Calculated properties

- cubic CuBC4N4 (P-43m), (001) biaxial strain, ε = -1.6%: r2SCAN+D4 (remark: without LO-TO splitting) maximum zone-center phonon frequency (no LO-TO splitting) 2322 1/cm
- InSbGeTe4 (R3m), -1% biaxial strain in the (0001) plane: rVV10 V/N 32 Å3/atom
- trigonal Co2Al2Si (P-3m1), +1% [0001] uniaxial strain: MACE-MPA-0 (machine-learned potential) lowest ω_opt(Γ) (< 0 if imaginary) 193.7 1/cm
- tetragonal InZn5 (P4/mmm): optB88-vdW near-Fermi-level density of states (DOS, window half-width ≈ 0.2 eV) 0.318 states/eV per atom
- tetragonal FrNa2AsTe4 (I-42m): PBEsol (remark: without LO-TO splitting) maximum zone-center phonon frequency (no LO-TO splitting) 228 1/cm
- w-BAs: HSE06 calculated band gap E_g 1.8 eV [experimental value: BAs (cubic (zinc blende), F-43m): band gap 1.82 eV (single crystal, 300 K, UV-visible absorption)]
- w-BN (P63mc), +1.2% uniaxial strain along [11-20]: r²SCAN V/N 6 Å3/atom [experimental value: unstrained BN (F-43m): volume 5.91 Å³/atom (diffraction)]
- rhombohedral InAlN2 (R3m), (10-10) biaxial strain, ε = -1.5%: SevenNet-0 (machine-learned potential) V/N 13 Å3/atom
- NbPtMo2S8 (P-6m2): BEEF-vdW V/N 20 Å3/atom
- tetragonal HgZn4S5 (I-4), (001) biaxial strain, ε = -0.8%: r²SCAN V/N 21 Å3/atom
- 2H-SnS2 (P-3m1), -4.5% biaxial strain in the (0001) plane: rev-vdW-DF2 (remark: without LO-TO splitting) maximum zone-center phonon frequency (no LO-TO splitting) 362 1/cm [experimental value: unstrained SnS2 (P-3m1): highest zone-centre phonon 339 cm⁻¹ (single crystal, room-temperature far-infrared reflectivity)]
- orthorhombic NbMoN (Pmn21): HISS calculated band gap E_g 0.0 eV
- Na2TaBiO6 (R3), +1.6% biaxial strain in the (0001) plane: r²SCAN a-axis lattice constant 5.661 Å, length of lattice vector c 13.64 Å, mass density 7.002 g/cm3, ⟨d_NN⟩ 2.075 Å, shortest Bi nearest-neighbour distance 2.098 Å, longest center-to-vertex distance in the Bi coordination polyhedron 2.098 Å
- hexagonal Ni2InSn (P-6m2): r²SCAN mass density 8.501 g/cm3, ⟨d_NN⟩ 2.550 Å, mean Sn–neighbor distance (6 nearest neighbors) 2.602 Å, mean In–neighbor distance (6 nearest neighbors) 2.620 Å
- orthorhombic Hf4CN3 (Cmmm), in the unit cell of Ti4CN3: PBEsol EPC constant λ 0.406, mean free path l_e of conduction electrons at 300 K 13.78 nm
- orthorhombic Mg3HgSe4 (Cmmm): HSE06 calculated direct band gap 0.411 eV
- monoclinic Mg2LiTlSe4 (Cm): PBEsol formation energy from the elements -0.9 eV/atom
- rhombohedral Be2Zn3STe4 (R3m): HSE06 calculated band gap E_g 1.9 eV
- tetragonal InAl2P3 (I-4m2): PBEsol (remark: without LO-TO splitting) maximum zone-center phonon frequency (no LO-TO splitting) 428 1/cm
- MgCdPbZnSe4 (I-4), +1% uniaxial strain along [110]: PBEsol (remark: without LO-TO splitting) maximum zone-center phonon frequency (no LO-TO splitting) 265 1/cm
- In5AlAs6 (P-4m2), on the lattice of In5AlP6: r²SCAN calculated direct band gap 0.992 eV
- trigonal NbMoAl10 (P312): PBEsol lowest ω_opt(Γ) (< 0 if imaginary) 140.2 1/cm, phonon contribution to the basal-plane electrical resistivity at 300 K 23.38 μΩ·cm, phonon-induced electrical resistivity in the c direction at 300 K 42.39 μΩ·cm, EPC constant λ 0.379, mean free path l_e of conduction electrons at 300 K 11.48 nm
- Nb2CSb MAX phase: optB88-vdW lowest ω_opt(Γ) (< 0 if imaginary) 90.58 1/cm
- tetragonal W2Mo3 (I4/mmm): SevenNet-0 (machine-learned potential) lowest ω_opt(Γ) (< 0 if imaginary) 62.97 1/cm
- Cs2PdF6 (P-3m1): r2SCAN+D3(BJ)-ATM (remark: without LO-TO splitting) maximum zone-center phonon frequency (no LO-TO splitting) 577 1/cm
- monoclinic LaAlSeS (Pm), (001) biaxial strain, ε = -0.8%: r²SCAN (remark: without LO-TO splitting) maximum zone-center phonon frequency (no LO-TO splitting) 328 1/cm
- InAlO3 (R3m), -1.2% biaxial strain in the (11-20) plane: LAK strain energy 3.752 meV per atom, mean in-plane normal stress in the tension-positive convention -4.013 GPa
- ZnLa2SiO6 (R-3): r²SCAN calculated direct band gap 4.803 eV
- rhombohedral InAlPAs (R3m), (0001) biaxial strain, ε = -1%: N12 strain energy 2.505 meV per atom, mean in-plane normal stress in the tension-positive convention -1.612 GPa
- rhombohedral MgCdZnSe3 (R3m): r²SCAN (remark: without LO-TO splitting) maximum zone-center phonon frequency (no LO-TO splitting) 297 1/cm
- cubic HgPb3Se4 (P-43m): HSE06 (remark: doubtful: the gap is so narrow that the bands may be inverted) electron band mass 0.22 m_e
- ZrCo3B (Pm-3m): RPA@r2SCAN formation energy from the elements -0.3 eV/atom